Experimentally, MnWO4 (P2/c) has a volume of 11.53 Å³/atom (diffraction). GGA-PBEsol gives hübnerite (manganese tungstate) (spin-polarized, FM) an average volume per atom of 11.2 Å³ per atom.
LAK predicts that Pb4SnSeTe4 (space group #44) (uniaxial [001] strain of +2.4%) has a calculated band gap Eg of 0.83 eV.
MACE-MPA-0 (machine-learned potential) gives TaW2 (space group #69) (remark: without LO-TO splitting) a highest-frequency Γ mode without LO–TO splitting of 184 cm^-1.
GGA-PBEsol predicts that LiSb3O8 (space group #14) (at 3 GPa) has a hole effective mass (harmonic mean over directions) of 1.523 mₑ.
r2SCAN meta-GGA gives L10 PdZn (space group P4/mmm) an electronic density of states near the Fermi level (within about 0.2 eV) of 0.205 states/eV per atom and a mean Fermi velocity ⟨vF⟩ of 11.85 10⁵ m/s.
PET-OMat-S (machine-learned potential) gives CaPd2P2 (space group #139) (+3% (001) biaxial strain, out-of-plane dimension fixed) (remark: without LO-TO splitting) a highest-frequency Γ mode without LO–TO splitting of 373 cm^-1.
GGA-PBE predicts that WVO4 (space group #65) (spin-polarized, FM) has a ΔEf of -2.14 eV atom⁻¹.
MACE-MPA-0 (machine-learned potential) gives Fe2PtNi9 (space group #123) an average volume per atom of 11.5 Å³ per atom.
r2SCAN meta-GGA gives Sc4AlN5 (space group #166) (biaxial ε∥ = +3%, (0001) plane) a calculated band gap Eg of 0.50 eV.
GGA-PBEsol gives Li2TaNbO6 (space group #146) (+1.6% [0001] uniaxial strain, lateral dimensions fixed) a hole effective mass (harmonic mean over directions) of 1.792 mₑ.
GGA-PBEsol gives SnHf3O8 (space group P3m1) a hole effective mass (harmonic mean over directions) of 1.701 mₑ.
MACE-MPA-0 (machine-learned potential) gives L12 PdAu3 (space group Pm-3m) an average volume per atom of 17.3 Å³ per atom.
DFT-LDA gives CoCu2 (space group #225) a ΔEf of 0.88 eV atom⁻¹.
LDA (VWN) gives ZrWS4 (space group #187) (remark: doubtful) an electronic density of states near the Fermi level (within about 0.2 eV) of 0.201 states/eV per atom.
PBE+D3(BJ) gives Bi2Sb2S3Te3 (space group #8) (uniaxial [010] strain of +0.75%) a maximum first-shell Bi–neighbour separation r_max of 3.211 angstrom and an average Poisson strain of -0.247 %.
EAM (force field) predicts that Co2PtCu (space group #8) has a minimum optical phonon frequency ω_min at the Γ point (imaginary modes negative) of 98.84 cm^-1.
r2SCAN meta-GGA gives PbSi2 (space group #156) an average volume per atom of 25.8 Å³ per atom.
GGA-PBEsol predicts that RuCoPtNi (space group Pmmm) (on the lattice of FeCoPtNi) has an electronic density of states near the Fermi level (within about 0.2 eV) of 1.555 states/eV per atom, a spin polarization near the Fermi level of -11.89 % and a largest on-site spin moment of 1.194 μ_B.
In experiments on Al (Fm-3m) at ambient pressure, the volume is 16.60 Å³/atom (diffraction). EAM (force field) gives fcc aluminum (at 6 GPa) an average volume per atom of 15.4 Å³ per atom.
As measured, GeTe (R3m) has a shear modulus of 23.4 GPa (ultrasonic pulse-echo time of flight) and a Poisson's ratio of 0.27 (resonant ultrasound spectroscopy at room temperature). As measured, GeTe (rhombohedral, R3m) has a Young's modulus of 58.5 GPa (ceramic, 300 K, derived from ultrasonic sound velocities). MACE-MPA-0 (machine-learned potential) predicts that cubic germanium telluride (space group #225) has a Hill shear modulus of 32.26 GPa, a polycrystalline Young's modulus (Hill) of 79.39 GPa, an elastic constant C11 of 143.2 GPa, an elastic constant C12 of 2.02 GPa, an elastic constant C44 of 17.91 GPa and a νH of 0.231.
PET-MAD-S 1.6 (machine-learned potential) gives ZrHfO4 (space group P-4m2) a minimum optical phonon frequency ω_min at the Γ point (imaginary modes negative) of 64.04 cm^-1.
PET-MAD-S 1.6 (machine-learned potential) predicts that HfGeSi (space group #43) has a ΔEf of -0.44 eV atom⁻¹.
PET-OMat-S (machine-learned potential) predicts that MoCr3O8 (space group #10) (uniaxial [001] strain of -0.8%) has an average volume per atom of 10.5 Å³ per atom.
PET-OMat-S (machine-learned potential) gives ZrSi5C5Sn (space group #8) (remark: without LO-TO splitting) a highest-frequency Γ mode without LO–TO splitting of 828 cm^-1.
GGA-PBE predicts that Mn3Co3Sn2 (space group #38) (-3% (001) biaxial strain, out-of-plane dimension fixed) has an electronic density of states near the Fermi level (within about 0.2 eV) of 1.183 states/eV per atom, a spin polarization near the Fermi level of -28.63 %, a largest on-site spin moment of 2.096 μ_B, an E(ε) − E(0) of 21.17 meV atom⁻¹ and a mean in-plane stress (negative in compression) of -8.597 GPa.
GGA-PBEsol predicts that Ag3Co (space group #44) has an average volume per atom of 15.2 Å³ per atom.
GGA-PBE predicts that Nb2O5 (niobium pentoxide) (space group #25) (+4.5% (001) biaxial strain, out-of-plane dimension fixed) has a hole effective mass (harmonic mean over directions) of 2.000 mₑ, an E(ε) − E(0) of 57.38 meV atom⁻¹ and a mean in-plane stress (negative in compression) of 15.15 GPa.
GGA-PBEsol predicts that Pd3Pt3Si2 (space group Pmmm) has a ρ of 14.11 g/cm3, a ⟨dNN⟩ of 2.695 angstrom, a lattice parameter a of 3.836 angstrom, a cell parameter along the b axis of 3.883 angstrom, a c-axis lattice parameter of 7.588 angstrom and a ⟨d⟩ from the Pt site to its 12 NNs of 2.715 angstrom.
As measured, Al0.5In0.5N (alloy, wurtzite, P63mc) has an optical gap of 2.56 eV (film, sputtered on sapphire, degenerate n-type 10^20-10^21 cm-3, Burstein-Moss shifted). B3LYP gives InAlN2 (space group #156) (with the lattice vectors of InGaN2) a calculated band gap Eg of 2.42 eV.
In the lab, Rb2S (Fm-3m) shows a formation enthalpy of -83.2 kcal/mol (298 K). SevenNet-l3i5+D3(BJ) (machine-learned potential) predicts that Ni2In-type rubidium sulfide has a ΔEf of -1.08 eV atom⁻¹.
AM05 gives Zr2TiSiO8 (space group #65) (remark: doubtful: it includes the strain energy of another functional's geometry) a ΔEf of -3.06 eV atom⁻¹.
PET-MAD-S 1.6 (machine-learned potential) gives HfZrTi2Ir4Si4 (space group #6) (shear strain of +1.5% between the [100] and [010] directions) an E(ε) − E(0) of 0.947 meV atom⁻¹ and a τ_shear of 1.387 GPa.